Simulation summary

ScOH (Fddd), on the lattice of InOH
functional: GGA-PBE
Hill shear modulus: 47.87 GPa
modulus of elasticity (Hill average): 118.6 GPa

beta-Ga2O3 (C2/m), +1.12% shear strain between [001] and [010]
functional: GGA-PBEsol
strain energy: 0.188 meV per atom
stress in shear: 0.510 GPa

In3P2As (P-3m1)
functional: GGA-PBEsol
calculated electronic band gap: 0.00 eV

TiTaCSi (R3m)
functional: GGA-PBE
mean density of states in a window of roughly ±0.2 eV centred on EF: 0.588 states/eV per atom
average band velocity magnitude at EF: 4.359 10⁵ m/s

ZrNb4C2N3 (R3m), +0.8% isotropic strain within the (0001) plane
functional: GGA-PBEsol
mean atomic volume: 11.1 A^3/atom

orthorhombic tridymite (SiO2) (C2221), -0.5% uniaxial strain along [100]
functional: PBE0@PBE
calculated Eg^dir: 8.137 eV
experiment: unstrained SiO2 (P42/mnm): optical gap 8.75 eV (single crystal, 290 K, optical absorption threshold)

NiVAs2 (Pmn21), +1.6% uniaxial strain along [100]
functional: GGA-PBE
mean density of states in a window of roughly ±0.2 eV centred on EF: 0.496 states/eV per atom
DOS spin polarization near EF: -51.24 %
maximum atom-resolved spin moment: 1.032 Bohr magnetons

Nb4CN3 (P3m1)
functional: PET-MAD-S 1.6 (machine-learned potential)
remark: without LO-TO splitting
highest-frequency Γ mode without LO–TO splitting: 655 cm-1

Ta6Cr3Co3C2 (Imm2)
functional: GGA-PBE
maximum atom-resolved spin moment: 0.010 Bohr magnetons

Ga2AlP3 (Cmc21), Cmc21-ordered, unlike-pair fraction 33%
functional: HSE06@PBE
calculated electronic band gap: 2.31 eV

tetragonal BaTiO3, (110)-plane biaxial strain: +3%, cell clamped out of plane
functional: rigid-ion Morse (force field)
remark: doubtful
lowest zone-center optical phonon frequency (negative if imaginary): 165.4 cm-1

Ni3Pd (Pmmn)
functional: MEAM (force field)
Hill shear modulus: 75.74 GPa
modulus of elasticity (Hill average): 200.2 GPa
ΔE (vs. Fm-3m phase): -146.8 meV per atom
Hill-averaged Poisson ratio: 0.321
polycrystalline longitudinal elastic wave velocity vl: 5.443 km/s
polycrystalline transverse sound velocity: 2.793 km/s

MoWO5 (I4mm)
functional: GGA-PBE
formation energy per atom: -1.87 eV per atom

ordered W0.5Mo0.5SeTe (P-6m2), -0.5% isotropic strain within the (0001) plane
functional: HSE06@PBE
calculated electronic band gap: 1.04 eV

Pb2HfSnO6 (Fm-3m)
functional: GGA-PBE
harmonic mean of the directional hole effective masses: 0.506 mₑ

NiAs-type MoN (P63/mmc), +0.75% isotropic strain within the (0001) plane
functional: GGA-PBEsol
lattice strain perpendicular to the (0001) planes: -0.448 %

ReSSe (R3m)
functional: r2SCAN+D3(BJ)
remark: doubtful
mean atomic volume: 18.8 A^3/atom

ordered Cd0.5Hg0.5S0.5Te0.5 (P3m1)
functional: GGA-PBEsol
unit cell dimension a: 4.355 Å
unit-cell parameter c: 7.168 Å
volumetric mass density: 6.667 g/cm^3
nearest-neighbor distance averaged over all atoms: 2.614 Å
minimum first-shell distance around Te: 2.764 Å
maximum first-shell bond length around tellurium: 2.817 Å

1T-SnSe2 (P-3m1), +4.5% shear strain between [1-100] and [11-20]
functional: MACE-MPA-0+D3(BJ) (machine-learned potential)
strain energy: 4.906 meV per atom
stress in shear: 1.356 GPa

PbGe3Si2N8 (Pm), -1.2% uniaxial strain along [010]
functional: GGA-PBE
remark: doubtful
harmonic mean of the directional hole effective masses: 2.031 mₑ

ordered Hf0.75Zr0.25SiS (I4mm), +1.6% isotropic strain within the (100) plane
functional: GGA-PBE
remark: doubtful
strain energy: 7.025 meV per atom

GaB12C2 (R-3m), ε_[0001] = +1.2%, uniaxial
functional: MACE-MPA-0 (machine-learned potential)
strain energy: 1.446 meV per atom
stress along the uniaxial loading direction (positive for tension): 4.878 GPa

La3BiAl2O9 (P4/mmm)
functional: PET-OMat-S (machine-learned potential)
lowest zone-center optical phonon frequency (negative if imaginary): -294.6 cm-1

CuZr (Pm-3m)
functional: PET-OMat-S (machine-learned potential)
mean atomic volume: 17.4 A^3/atom